Task: estimate the HSE06 result for CdSb2O4 in P42/mbc.
Answer: theoretical band gap Eg 3.71 eV

Q: What does r2SCAN give for tetragonal Fe₂TcTl in I4/mmm?
A: The theoretical band gap Eg is 0.00 eV.

Task: estimate the HSE06 result for tetragonal BaGa₂Te₄ in I422.
Answer: theoretical band gap Eg 1.24 eV

Q: What does HSE06 give for monoclinic Cs₂BeAlTiO₄(AsO₄) in Pc?
A: The theoretical band gap Eg is 5.25 eV.

Q: What does HSE06 give for trigonal LiBa₄SbTe₃ in P3m1?
A: The theoretical band gap Eg is 1.59 eV.

Task: estimate the HSEsol result for trigonal HgSb₂O₆ in P3̄1m.
Answer: theoretical band gap Eg 2.23 eV

Q: What does DD-r²SCANH with spin-orbit coupling give for triclinic V₂W₂O₁₁ in P1̄?
A: The theoretical band gap Eg is 3.58 eV.

Q: What does an optimally tuned hybrid with spin-orbit coupling give for trigonal GaAl₅O₉ in P3c1?
A: The theoretical band gap Eg is 8.80 eV.

Q: What does PBEsol give for NiThO in Cmcm?
A: The theoretical band gap Eg is 0.00 eV.

Task: estimate the G0W0 with spin-orbit coupling result for RbInHfO4 in Pm.
Answer: theoretical band gap Eg 5.22 eV

Q: What does r²SCAN+U give for Fe17V2O4(PO4)11 in P1?
A: The theoretical band gap Eg is 1.07 eV.

Task: estimate the HSE06 result for orthorhombic Zr₁₂Sn₂TcSiO₃₂ in Fmm2.
Answer: theoretical band gap Eg 3.29 eV

Task: estimate the r2SCAN result for trigonal Cu₂C₃Se₂ in P3̄m1.
Answer: theoretical band gap Eg 0.00 eV

Q: What does r²SCAN+rVV10 give for orthorhombic ZrSnSeS₂ in Pnma?
A: The theoretical band gap Eg is 1.05 eV.

Q: What does r²SCAN+rVV10 give for monoclinic GdSc₂₂AlTe₁₂S₂₄ in Pm?
A: The theoretical band gap Eg is 1.07 eV.

Q: What does r2SCAN give for tetragonal HfFe₂Si₂ in I4/mmm?
A: The theoretical band gap Eg is 0.00 eV.

Q: What does r2SCAN give for LiNb2O4N in Cmcm?
A: The theoretical band gap Eg is 2.52 eV.

Q: What does r²SCAN+rVV10 give for hexagonal EuCuSb in P6₃/mmc?
A: The theoretical band gap Eg is 0.00 eV.

Q: What does GW (G0W0@r²SCAN) give for triclinic In(SeO₄)(OH) in P1̄ (start: r²SCAN)?
A: The theoretical band gap Eg is 6.08 eV.

Task: estimate the r²SCAN+rVV10 result for tetragonal CsAgI₂ in P4/nmm.
Answer: theoretical band gap Eg 1.69 eV

Task: estimate the r2SCAN result for monoclinic LaBiW₂O₉ in C2/c.
Answer: theoretical band gap Eg 4.43 eV

Q: What does r2SCAN give for monoclinic CsRbTlAlS₄ in C2/c?
A: The theoretical band gap Eg is 1.92 eV.

Q: What does HSE06 give for ZnBe3Se3S in Pmn21?
A: The theoretical band gap Eg is 3.93 eV.

Task: estimate the DD-r²SCANH with spin-orbit coupling result for rhombohedral WSi₂N₄ in R3m.
Answer: theoretical band gap Eg 2.85 eV

Task: estimate the r2SCAN result for hexagonal CsCo₄O₈ in P6₃/mmc.
Answer: theoretical band gap Eg 0.00 eV

Task: estimate the r2SCAN result for hexagonal Lu₂(CN₂)₃ in P6₃22.
Answer: theoretical band gap Eg 4.43 eV

Task: estimate the r²SCAN+rVV10 result for monoclinic Ag₁₆MgCd₇Si₈Te₈Se₂₄ in Cm (spin-unpolarized).
Answer: theoretical band gap Eg 0.71 eV

Q: What does r2SCAN give for WIr in Pnma?
A: The theoretical band gap Eg is 0.00 eV.

Task: estimate the HSE06+D3 result for SnSeS in R3m.
Answer: theoretical band gap Eg 1.26 eV
As measured, SnSeS (alloy, P-3m1) has a band gap of 1.59 eV (nanostructure, diffuse reflectance).

Q: What does HSE06 give for hexagonal LiBaSb in P6₃/mmc?
A: The theoretical band gap Eg is 1.29 eV.

Task: estimate the HSE06 result for rhombohedral Sn₃Ge₅O₁₂ in R3̄.
Answer: theoretical band gap Eg 3.45 eV

Task: estimate the r²SCAN+U result for triclinic NiAl₃V₄O₁₆ in P1̄.
Answer: theoretical band gap Eg 0.85 eV